We ran rev-vdW-DF2 on 2H-WSSe (at 1 GPa) and found that its cell volume per atom is 19 A^3/atom.
When La2YLuO6 (P3m1) is calculated with MACE-MPA-0 (machine-learned potential), the cell volume per atom is 15 A^3/atom.
We ran DFT-r2SCAN on alpha-germanium telluride (R3m) (at 4 GPa) and found that its cell volume per atom is 25 A^3/atom. Experimentally, GeTe (Fm-3m) at ambient pressure has a volume of 27.27 Å³/atom (diffraction).
When orthorhombic strontium stannate (Imma) (+1.5% biaxial strain in the (001) plane) is calculated with MACE-MPA-0+D3(BJ) (machine-learned potential), the cell volume per atom is 14 A^3/atom. In the lab, unstrained SrSnO3 (Pnma) shows a volume of 13.13 Å³/atom (diffraction).
When hexagonal CoRh (P-6m2) is calculated with DFT-PBEsol, the cell volume per atom is 12 A^3/atom.
We ran PET-MAD-S 1.6 (machine-learned potential) on Al3GaTe4 (I422) (at 1.5 GPa) and found that its cell volume per atom is 27 A^3/atom.
We ran DFT-PBE on delta-tantalum nitride and found that its cell volume per atom is 11 A^3/atom. In experiments on TaN (P6/mmm), the volume is 11.31 Å³/atom (diffraction).
We ran PET-OMat-S (machine-learned potential) on orthorhombic Sn2GeSiN4 (Pmc2_1) and found that its cell volume per atom is 14 A^3/atom.
We ran Stillinger-Weber (force field) on zinc-blende mercury sulfide and found that its cell volume per atom is 25 A^3/atom. In experiments on HgS (F-43m), the volume is 25.05 Å³/atom (diffraction).
We ran MACE-MPA-0 (machine-learned potential) on NiAs2O6 (P-31m) (+2% biaxial strain in the (0001) plane) and found that its cell volume per atom is 11 A^3/atom.
We ran DFT-PBEsol on tetragonal Ni2PtCo9 (P4/mmm) and found that its cell volume per atom is 11 A^3/atom.
When Sn4S3Se (Imm2) is calculated with rev-vdW-DF2, the cell volume per atom is 25 A^3/atom.
When Fe6CoPt (P4/mmm) (-0.5% biaxial strain in the (001) plane) is calculated with EAM (force field), the cell volume per atom is 11 A^3/atom.
We ran DFT-PBE on InGa2AlO6 (Cm) (-2% uniaxial strain along [001]) and found that its cell volume per atom is 11 A^3/atom.
When SnGe2Si3N8 (Pm) is calculated with PET-OMAD-S (machine-learned potential), the cell volume per atom is 12 A^3/atom.
We ran DFT-PBE on orthorhombic Al3ScLa2O9 (Cmmm) and found that its cell volume per atom is 11 A^3/atom.
When rhombohedral FeRuBi2O6 (R3) (+3% biaxial strain in the (0001) plane) is calculated with PET-OMat-S (machine-learned potential), the cell volume per atom is 13 A^3/atom.
We ran DFT-PBEsol on orthorhombic CrTa2C3 (Immm) (-2% biaxial strain in the (001) plane) and found that its cell volume per atom is 10 A^3/atom.
We ran DFT-PBEsol on cubic thallium lead iodide (Pm-3m) and found that its cell volume per atom is 47 A^3/atom. In the lab, TlPbI3 (Cmcm) shows a volume of 40.81 Å³/atom (diffraction).
We ran MACE-MPA-0 (machine-learned potential) on B20 cobalt monogermanide (P2_13) and found that its cell volume per atom is 12 A^3/atom.
We ran DFT (LDA) on tetragonal GeSc2Se2Te2 (I-4m2) and found that its cell volume per atom is 25 A^3/atom.
We ran PBE+D3(BJ) on trigonal AlBN2 (P-3m1) and found that its cell volume per atom is 12 A^3/atom.
We ran SevenNet-0 (machine-learned potential) on TiNiSb (F-43m) and found that its cell volume per atom is 18 A^3/atom. As measured, it has a volume of 16.92 Å³/atom (diffraction).
We ran PBE+D3(BJ) on monoclinic Ga3InO6 (Cm) (+4.5% biaxial strain in the (001) plane) and found that its cell volume per atom is 13 A^3/atom.
We ran DFT-PBEsol on MgZnO2 (P3m1) (P3m1 order with 17% unlike pairs) and found that its cell volume per atom is 12 A^3/atom.
When orthorhombic strontium hafnate (Imma) (-0.5% uniaxial strain along [100]) is calculated with DFT-PBEsol, the cell volume per atom is 13 A^3/atom.
We ran MACE-MPA-0 (machine-learned potential) on monoclinic Al4Ni3Co (Pm) and found that its cell volume per atom is 12 A^3/atom.
We ran PET-OMAD-S (machine-learned potential) on tetragonal InMg2SbO2 (I4/mmm) (at 4 GPa) and found that its cell volume per atom is 15 A^3/atom.
When Nb (Im-3m) is calculated with CHGNet 0.3.0 (machine-learned potential), the cell volume per atom is 18 A^3/atom. In experiments on it, the volume is 18.07 Å³/atom (diffraction).
We ran TPSS on orthorhombic Ti2SnBa3O9 (Amm2) and found that its cell volume per atom is 13 A^3/atom.
When hexagonal Ti2LaCsS6 (P-6m2) (at 3 GPa) is calculated with PW91, the cell volume per atom is 21 A^3/atom.
We ran DFT-PBE on Sc3CoC4 (Immm) (-1% biaxial strain in the (001) plane) and found that its cell volume per atom is 11 A^3/atom. Measurements on unstrained Sc3CoC4 (Immm) find a volume of 11.11 Å³/atom (293 K, diffraction).